Computed values

| Crystal | Space group | System | Method | Remark | Result | lab value |
|---|---|---|---|---|---|---|
| NaLuPo2 | #166 | uniaxial strain ∥ [11-20]: +2.4%, transverse dimensions constant | WC | - | computed direct band gap 1.131 eV | - |
| PtAg3 | Pm-3m | +2% biaxial strain in the (111) plane | r²SCAN | - | volume per atom 17.0 A^3/atom | - |
| GeTe2 | #14 | P = 3 GPa | HSE06+D3(BJ) | - | density of electronic states g(E) within roughly 0.4 eV on either side of the Fermi level 0.146 states/eV per atom | - |
| ordered Ba0.25Sr0.75PtNi | #25 | - | GGA-PBEsol | - | density of electronic states g(E) within roughly 0.4 eV on either side of the Fermi level 0.663 states/eV per atom; GH 44.15 GPa; Young's modulus (Voigt–Reuss–Hill average) 116.8 GPa; maximum zone-centre vibrational frequency of the computational cell 202.9 1/cm; mixing energy relative to SrPtNi and BaPtNi in the Imma structure 6.240 meV atom⁻¹; Poisson's ratio (Hill) 0.323 | - |
| Zn2SiO4 | #164 | - | rigid-ion Morse (force field) | - | elastic constant C44 71.65 GPa; Poisson's ratio (Hill) 0.307; polycrystalline longitudinal elastic wave velocity vl 6.205 km/s; aggregate shear-wave velocity VS 3.273 km/s; θD from the mean sound velocity 499.3 K | Zn2SiO4 (willemite, R-3): Debye temperature = 815 K (298 K, calorimetric, effective value from room-temperature heat capacity) |
| ordered Mg0.2Cd0.4Hg0.4Se | #119 | uniaxial strain ∥ [110]: -3.6%, transverse dimensions constant | r²SCAN | without LO-TO splitting | top zone-centre optical mode 309 1/cm | - |
| Be2LiGaSe4 | I-42m | - | revTPSS | - | volume per atom 19.8 A^3/atom | - |
| stannite CuZn2InS4 | I-42m | - | GGA-PBEsol | without LO-TO splitting | top zone-centre optical mode 335 1/cm | - |
| Mg2YAs2 | #164 | - | LDA | - | heat of formation -0.92 eV atom⁻¹ | - |
| Mg2Zn2Se3Te | Cm | - | r²SCAN | - | volume per atom 26.1 A^3/atom | - |
| TiAuZn2 | Fm-3m | - | r²SCAN | - | volume per atom 15.1 A^3/atom | - |
| Ca2DyS3 | P-3m1 | - | PET-OMat-S (machine-learned potential) | - | heat of formation -2.09 eV atom⁻¹ | - |
| ordered Ca2NCl0.5I0.5 | #166 | -2.4% equibiaxial strain in (11-20) | r²SCAN | without LO-TO splitting | top zone-centre optical mode 508 1/cm | - |
| Hg3SSe2 | #156 | - | GGA-PBEsol | - | lowest ω_opt(Γ) (< 0 if imaginary) 16.36 1/cm; orientation-averaged phonon thermal conductivity at 300 K 0.697 W/mK; in-plane (⊥ c) lattice thermal conductivity at 300 K 0.695 W/mK; average lattice thermal conductivity of the isotopically pure crystal at 300 K 0.698 W/mK | - |
| Sc2ZrN3 | #71 | - | MACE-MPA-0 (machine-learned potential) | - | lowest ω_opt(Γ) (< 0 if imaginary) 177.3 1/cm | - |
| Sb3AsO2S4 | #8 | - | rVV10 | - | mean nearest-neighbour distance of As 1.778 Å; mean nearest-neighbour distance of Sb 2.296 Å | - |
| KH2I | #59 | - | PBEsol+D3(BJ) | doubtful: it includes the strain energy of another functional's geometry | heat of formation -0.86 eV atom⁻¹ | - |
| MgGa4O7 | C2/c | at 3 GPa | GGA-PBEsol | - | volume per atom 12.0 A^3/atom | - |
| Sr2AlVO6 | #225 | - | GGA-PBEsol | - | static refractive index n(0) averaged over directions 2.512; optical birefringence (extraordinary minus ordinary) 0.000 | - |
| Y2O2Te | #139 | +0.8% equibiaxial strain in (110) | GGA-PBEsol | - | unit-cell edge length a 3.897 Å; length of lattice vector c 12.40 Å; density ρ 5.951 g/cm³; avg. NN distance rNN 2.463 Å; distance from oxygen to the closest atom in its first coordination shell 2.228 Å; maximum distance from O to its first-shell neighbors 2.228 Å | - |
| YZr3 | #25 | - | r²SCAN | - | λ 0.403; electron mean free path at 300 K 4.662 nm | - |
| Zn6S5Se | #160 | - | rev-vdW-DF2 | - | computed band-gap energy 1.45 eV | - |
| ordered RbBr0.2I0.8 | #139 | - | PET-MAD-S 1.6 (machine-learned potential) | - | bulk modulus B 11 GPa | - |
| BaPdO3 | #186 | uniaxially strained by -1.2% along [11-20] | r²SCAN | - | lowest ω_opt(Γ) (< 0 if imaginary) 74.10 1/cm; ε∞ (isotropic average) 5.325; static refractive index n(0) averaged over directions 2.308 | - |
| ordered Cs0.5Rb1.5Se | #115 | - | LDA | - | volume per atom 40.9 A^3/atom | - |
| CdHfN2 | #141 | - | SG4 | without LO-TO splitting | top zone-centre optical mode 528 1/cm | - |
| CdInPSe | #160 | - | WC | - | effective mass of electrons 0.03 m0 | - |
| Sc2Co3Ga | #166 | P = 5 GPa | r²SCAN | without LO-TO splitting | top zone-centre optical mode 364 1/cm | - |
| SrCaPbSnO6 | #7 | - | HSE06 | - | volume per atom 13.4 A^3/atom | - |
| Cu3Au-type Ni3Sn | - | - | HSE06 | - | computed band-gap energy 0.00 eV | Ni3Sn (P63/mmc): band gap = 0 eV (a metal, no gap) |
| La2PtGe3 | #44 | cell parameters taken from La2PtSi3 | r²SCAN | without LO-TO splitting | top zone-centre optical mode 273 1/cm | - |
| Mg2CdCuS4 | #160 | - | r²SCAN | - | volume per atom 17.5 A^3/atom | - |